Computed values

PBE run on TiMo (P4/mmm) finished: unscreened plasma frequency along c = 6.642 eV, mean ρ_0 × λ over crystal directions = 5.668 10⁻¹⁶ Ω m², basal-plane resistivity scaling figure of merit (ρ_0λ) = 5.586 10⁻¹⁶ Ω m², ρ × λ parallel to the c axis = 5.839 10⁻¹⁶ Ω m²
rigid-ion Morse (force field) run on rutile TiO₂ (P4₂/mnm), +1.5% biaxial (100) strain at constant perpendicular cell length finished: strain energy = 7.733 meV atom⁻¹, average in-plane normal stress (+ tensile, − compressive) = 7.630 GPa
PBEsol run on NbTaP₂ (Imm2), (010) in-plane biaxial strain of -3% finished: maximum first-shell P–neighbour separation r_max = 2.505 Å, ε_zz (z normal to the (010) plane) = 2.756 %
PBEsol run on normal spinel In₂MgO₄ finished: lowest optical phonon frequency at Γ (imaginary shown as negative) = 82.68 cm^-1, average ε_∞ = 3.995, zero-frequency electronic refractive index (directional average) = 1.999, birefringence n_∥ − n_⊥ relative to the optic axis = 0.000
LDA run on Pb₄S₃Se (R-3m) finished: calculated band-gap energy = 0.34 eV
MACE-MPA-0 (machine-learned potential) run on Ta₃HfSi₄ (Pmm2) (remark: without LO-TO splitting) finished: highest-frequency Γ mode without LO–TO splitting = 344 cm^-1
PBE run on ScPb2SbO6 (Fm-3m) finished: E_f = -1.81 eV atom⁻¹
PET-OMat-S (machine-learned potential) run on Al₄Ni₂CoTi (Pm) finished: E_f = -0.31 eV atom⁻¹
r²SCAN run on Zn₄CdSSe₄ (R3m) finished: electron effective mass m* = 0.12 mₑ
PBE run on Zr₃HfS₈ (R-3m), under an applied pressure of 7.5 GPa finished: lattice parameter along the a axis = 4.330 Å, unit-cell parameter c = 42.42 Å, ρ_calc = 5.126 g cm⁻³, average nearest-neighbor distance = 2.645 Å, mean bond length between the S site and its 4 nearest neighbours = 2.651 Å
PBEsol run on Ga₄CaBaO₈ (Imm2), (001) in-plane biaxial strain of +1% finished: lattice parameter along the a axis = 8.276 Å, lattice constant b = 9.250 Å, unit-cell parameter c = 5.121 Å, ρ_calc = 4.951 g cm⁻³, average nearest-neighbor distance = 1.950 Å, d_min(Ga–first shell) = 1.849 Å; vs lab value: Ga4CaBaO8 (Imm2): a = 8.254, b = 9.208, c = 5.161 Å (293 K, diffraction, on the paper's own axes)
PBE run on VC₂ (P6/mmm), keeping the VB₂ lattice (remark: without LO-TO splitting) finished: highest-frequency Γ mode without LO–TO splitting = 385 cm^-1
PET-OMat-S (machine-learned potential) run on Fe₂Si (P-3m1) finished: average volume per atom = 10.7 Å³/atom
MACE-MPA-0 (machine-learned potential) run on AlInO₃ (P6₃/mmc) finished: lowest optical phonon frequency at Γ (imaginary shown as negative) = 91.36 cm^-1
PBE run on CdPbSSe (Cm) finished: calculated direct band gap = 1.572 eV
PET-MAD-S 1.6 (machine-learned potential) run on Ga2AlN3 (I-4m2) finished: bulk modulus B = 196 GPa